Simulation summary

Zr2SnPtS8 (C2/m, No. 12), freestanding sheet, 2L
functional: optB88-vdW
calculated bandgap energy: 1.04 eV

MnP-type cobalt monophosphide (001) surface, 10.9 Å thick
functional: DFT-PBEsol
calculated bandgap energy: 0.00 eV

ordered Sn0.5Ge0.5N (010) surface (Ima2, No. 46), 3.8 Å thick
functional: HSE06@PBE
calculated bandgap energy: 1.81 eV

rock-salt CsF (Fm-3m)
functional: DFT-PBEsol
calculated bandgap energy: 5.41 eV
experiment: band gap 10.0 eV

PbSe (lead selenide), freestanding sheet
functional: HSE06@PBE
calculated bandgap energy: 1.63 eV

ordered In0.5Al0.25Ga0.25Te (P3m1, No. 156)
functional: r²SCAN+rVV10
calculated bandgap energy: 0.65 eV

LiAgNb2N3F3 (C2, No. 5)
functional: DFT-PBEsol
calculated bandgap energy: 1.25 eV

AlAs (aluminum arsenide)
functional: hybrid DFT (HSE06)
calculated bandgap energy: 2.29 eV
experiment: band gap 2.23 eV (4 K)

ordered In0.25Al0.5Ga0.25As0.75Sb0.25 (010) surface (Cm, No. 8), 8.3 Å thick
functional: PBE0@PBE
calculated bandgap energy: 2.31 eV

ordered ZnS0.25Se0.5Te0.25 (11-20) surface (P3m1, No. 156), 8.0 Å thick
functional: DFT-PBEsol
calculated bandgap energy: 1.99 eV

TiFe, (110) film, about 12 Å thick, with Ru for the outermost Fe
functional: DFT-PBEsol
calculated bandgap energy: 0.00 eV

Ta4InTe4Se4 (001) surface (F-43m, No. 216), 16.8 Å thick
functional: DFT-PBE
calculated bandgap energy: 0.00 eV

ordered Cd0.5Zn0.5Se (11-20) surface (P3m1, No. 156), 4.2 Å thick
functional: DFT-PBEsol
calculated bandgap energy: 2.34 eV
experiment: bulk Cd0.5Zn0.5Se (alloy, F-43m): band gap 2.1 eV (experimental value quoted from Adachi's 2009 compilation)

ordered Zr0.5Ti0.5O2 (001) surface (P2/c, No. 13), 7.7 Å thick
functional: HSEsol
calculated bandgap energy: 3.99 eV
experiment: bulk Zr0.5Ti0.5O2 (alloy, Pbcn): band gap 3.65 eV (diffuse reflectance at room temperature)

Y2Re2AlSb (010) surface (Amm2, No. 38), 6.3 Å thick
functional: DFT-PBE
calculated bandgap energy: 0.00 eV

Sc3AlN4 (R-3m), (11-20) surface, 7.8 Å film
functional: hybrid DFT (HSE06)
calculated bandgap energy: 1.28 eV

Al3InGa2N6 (P1, No. 1)
functional: HSE06@PBE
calculated bandgap energy: 3.44 eV

ScAg2 (I4/mmm), (001) surface, 17.9 Å film
functional: DFT-PBE
calculated bandgap energy: 0.00 eV

m-hafnium oxide (010) surface, 10.4 Å thick
functional: HSE06@PBE
calculated bandgap energy: 3.32 eV
experiment: bulk HfO2 (monoclinic, P21/c): band gap 5.8 eV

GeSi3 (C2/m), (100) surface, 19.0 Å film, hydrogen-capped
functional: DFT-PBE
calculated bandgap energy: 0.88 eV

Hg3SeTe2 (11-20) surface (P3m1, No. 156), 9.1 Å thick
functional: DFT (LDA)
calculated bandgap energy: 0.56 eV

ordered Sn0.5Ge0.5Te0.5Se0.5, freestanding sheet
functional: hybrid DFT (HSE06)
calculated bandgap energy: 1.37 eV

Hf5CP4 (I4/m)
functional: LAK
calculated bandgap energy: 0.00 eV

TaNb3P3N (Pm, No. 6)
functional: HSEsol
calculated bandgap energy: 0.00 eV

MgSn5O6 (Pm, No. 6)
functional: PBE+D3(BJ)
calculated bandgap energy: 0.60 eV

W4S7Te (Cm)
functional: HSE06@PBE
calculated bandgap energy: 1.33 eV

monoclinic GaTe (C2/m), sheet, 1 layer
functional: HSE06@PBE
calculated bandgap energy: 2.00 eV
experiment: GaTe (C2/m): band gap 1.67 eV (nanostructure, 4 layers, room-temperature photoluminescence peak)

Ga2AlP3 (11-20) surface (P3m1, No. 156), 5.8 Å thick
functional: HSE06@PBE
calculated bandgap energy: 1.21 eV

ordered In0.6Al0.4As (11-20) surface (R3m, No. 160), 6.3 Å thick
functional: HSE03
calculated bandgap energy: 0.88 eV

HfTiSn2O8 (P3m1)
functional: hybrid DFT (HSE06)
calculated bandgap energy: 5.44 eV

NaYF4 (sodium yttrium fluoride) (R-3m, No. 166)
functional: PBE0@PBE
calculated bandgap energy: 9.64 eV

NaSb (P21/c), (001) surface, 11.2 Å film
functional: DFT-PBE
calculated bandgap energy: 0.81 eV
experiment: bulk NaSb (P21/c): band gap 0.82 eV